DFT results

[PET-MAD-S 1.6 (machine-learned potential)] MoP (No. 194): cell volume per atom = 14.3 Å3/atom; vs experiment: MoP (P-6m2): volume 14.35 Å³/atom (diffraction)
[PET-OMAD-S+D3(BJ) (machine-learned potential)] Hg3SSe3Te2Zn3 (No. 157): cell volume per atom = 25.7 Å3/atom
[PET-OMat-S (machine-learned potential)] AuCoSi2 (No. 31): cell volume per atom = 14.3 Å3/atom
[rigid-ion Morse (force field)] Al2O4Zn spinel: cell volume per atom = 9.3 Å3/atom; vs experiment: volume 9.44 Å³/atom (diffraction)
[PW91] BiNb6Sb (No. 200): cell volume per atom = 18.9 Å3/atom
[PET-OMat-S (machine-learned potential)] Cu3S2Se2V (No. 35): cell volume per atom = 20.9 Å3/atom
[SevenNet-l3i5 (machine-learned potential)] ordered Si1.5Sn0.5C (No. 150): cell volume per atom = 14.9 Å3/atom
[optB88-vdW] BiNaS2 (No. 166): cell volume per atom = 24.5 Å3/atom
[SevenNet-l3i5 (machine-learned potential)] wurtzite MgO (P63mc): cell volume per atom = 12.2 Å3/atom; vs experiment: MgO (Fm-3m): volume 9.34 Å³/atom (diffraction)
[r2SCAN] BaK5Sb3Sr (No. 119): cell volume per atom = 43.2 Å3/atom
[SevenNet-0+D3(BJ) (machine-learned potential)] zinc-blende AlAs (F-43m): cell volume per atom = 22.7 Å3/atom; vs experiment: volume 22.67 Å³/atom (diffraction)
[PBE] Bi2PbSn (No. 156): cell volume per atom = 38.6 Å3/atom
[PBE] ordered Ge0.5Si0.5O2 (No. 20): cell volume per atom = 15.2 Å3/atom
[PBE] Ba2O6SbV (No. 6): cell volume per atom = 18.7 Å3/atom
[r2SCAN] HLi4N (No. 88): cell volume per atom = 9.6 Å3/atom; vs experiment: volume 9.79 Å³/atom (293 K, diffraction)
[PBE+D3] 1T-Se2Sn (No. 164): cell volume per atom = 26.5 Å3/atom; vs experiment: volume 25.73 Å³/atom (diffraction)